Calculated properties

CaLi2O4Si in I-42m, temperature: 300 by HSE -> lattice thermal conductivity along the c axis at 300 K (BTE, HSE06) 4.78 W/m·K
Hf(SO4)2 in Pnma, temperature: 300 by HSE -> lattice thermal conductivity along the c axis at 300 K (BTE, HSE06) 1.20 W/m·K
As2CaO6 in P-31m, temperature: 300 by HSE -> lattice thermal conductivity along the c axis at 300 K (BTE, HSE06) 7.50 W/m·K
marcasite-type As2Ru, temperature: 300 by HSE -> lattice thermal conductivity along the c axis at 300 K (BTE, HSE06) 48.54 W/m·K [measured: thermal conductivity 16 W/(m K) (polycrystal, 295 K, laser flash)]
MgO3Zr in R-3, temperature: 300, grain: 20 by HSE -> lattice thermal conductivity along the c axis at 300 K (BTE, HSE06) 8.78 W/m·K
Cu2S2Se2SiZn in Pc, temperature: 300 by HSE -> lattice thermal conductivity along the c axis at 300 K (BTE, HSE06) 4.32 W/m·K
AgCuHgS4Si in Pc, temperature: 300 by HSE -> lattice thermal conductivity along the c axis at 300 K (BTE, HSE06) 0.90 W/m·K
Sc2GeTe4 in R-3m, temperature: 300 by HSE06+D3 -> lattice thermal conductivity along the c axis at 300 K (BTE, HSE06) 1.69 W/m·K